HgZn3Te4 (space group I-42m), temperature: 300, bands: hse06, carriers: electrons, doping: 19; phonons at Γ and the response to a field (r²SCAN+rVV10); total (electronic + ionic) dielectric constant passed to AMSET 12.5; effective POP energy 17 meV
TaFeAs (space group F-43m), temperature: 300; Boltzmann equation in PET-OMat, on a structure that the potential relaxed and DFT didn't; Tr(κ_L)/3 at 300 K (BTE, ML interatomic potential) 24.63 W/(m K); phonon thermal conductivity in the direction of highest conductivity at 300 K from Boltzmann transport calculations with an ML potential 24.63 W/(m K); LTC in the most thermally resistive direction at 300 K from the phonon Boltzmann equation with MLIP force constants 24.63 W/(m K); max-to-min anisotropy ratio of the phonon thermal conductivity at 300 K from BTE calculations with a machine-learned force field 1.00; MLIP-BTE average κ_lat at 300 K with no isotope scattering 24.67 W/(m K); average phonon linewidth as a percentage of frequency at 300 K from a BTE calculation with a machine learning potential (MLP) 0.5 %
ordered RbIn0.5Al0.5F3 (space group P-1); HSE06 hybrid DFT; theoretical electronic band gap 5.22 eV
HfH2Br2 (space group P-3m1); optB86b-vdW; calculated density 7.25 g/cm³; formation energy with respect to competing phases 88 meV atom⁻¹
MgPdF4 (space group I-4); r2SCAN meta-GGA; ΔE_f -2.46 eV per atom
AuScO2 (space group R-3m); HSE06 hybrid DFT (remark: without LO-TO splitting); highest optical phonon frequency at Γ 678 cm^-1
CaIr2Si2 (space group I4/mmm), wavelength: 532, thickness: 10; PBEsol, for the best-conducting or the mean polarisation; lowest plasmon energy ħω_p (highest-conductivity or averaged polarization) 17.65 eV
PaIO6 (space group R-3); DFT (PBEsol); calculated density 6.04 g/cm³
ordered Zr0.5Ti0.5O2 (space group Pc); r2SCAN meta-GGA; ΔE_f -3.52 eV per atom; vs lab value: ZrTiO4 (orthorhombic alpha-PbO2 type, disordered, Pbcn): formation enthalpy -2015 kJ/mol (powder, 298 K, oxide-melt solution calorimetry with tabulated oxide enthalpies)
InTe (space group P63/mmc); vdW-DF3-opt2; magnetization M 0.00 Bohr magnetons per atom
Mg3Pd3Sn2Ge (space group Imm2); r2SCAN meta-GGA; theoretical electronic band gap 0.00 eV
BaCuGe (space group P-6m2); r2SCAN meta-GGA; calculated density 5.83 g/cm³; formation energy with respect to competing phases 67 meV atom⁻¹; atomisation energy per atom 3.68 eV per atom; electronic DOS g(E_F) 0.70 per eV per atom